First-principles data

[PBEsol] Pb4Te3Se in Pm-3m (remark: doubtful: the cell and its end members may not have kept one structure): mixing enthalpy with respect to Fm-3m PbTe and Fm-3m PbSe = 23.94 meV atom⁻¹
[RPBE] TiSiO4 in P321: atomic volume = 19 Å³ per atom
[MACE-MPA-0 (machine-learned potential)] CrB in Cmcm: atomic volume = 8 Å³ per atom; vs measured: volume 8.50 Å³/atom (diffraction)
[WC] zinc-blende BiGa in F-43m: density of electronic states g(E) within roughly 0.4 eV on either side of the Fermi level = 0.158 states/eV per atom
[rev-vdW-DF2] 2H-VTe2 in P63/mmc, nanosheet, 1 layer thick: formation energy per atom = -0.2 eV per atom
[MACE-MPA-0+D3(BJ) (machine-learned potential)] ZrSSe in P3m1, sheet, 2 layers: energy of cleavage = 0.4 J/m²
[LDA] zinc-blende NbN in F-43m, (110) slab, 6.7-Å-thick slab (remark: doubtful: it includes the strain energy of another functional's geometry): surface energy = 1.2 J/m²
[PBEsol] Ru2GeSi in P4/mmm, (110) surface, 6.3 Å film: vacuum work function = 4.9 eV
[LDA] CsICl2 in R-3m, (11-20) slab, 15.0-Å-thick slab: surface energy = 0.1 J/m²
[PBE] NiPtSi2 in Pmn21: atomic volume = 14 Å³ per atom
[PBE] cubic SbNa3: calculated band gap = 0.4 eV; vs measured: SbNa3 (α, P63/mmc): band gap 1.1 eV
[PBE] ordered PdTe1.75S0.25 in R3 (remark: doubtful): lattice constant c = 11.45 Å
[LDA] ordered In0.5Ga0.5 in Pm-3m, (110) slab, 10.0-Å-thick slab: density of electronic states g(E) within roughly 0.2 eV on either side of the Fermi level = 0.458 states/eV per atom
[PBEsol] AlGaAsSb in Pmm2: atomic volume = 26 Å³ per atom
[PET-OMat-S+D3(BJ) (machine-learned potential)] V2Bi2O7Cl in P1, near pair: defect pairing energy (negative when pairing is favourable) = -0.146 eV
[r2SCAN+rVV10] ZrTiP2Cl2 in Pm, sheet, 1 layer (remark: doubtful): ionization potential (IP) = 6.7 eV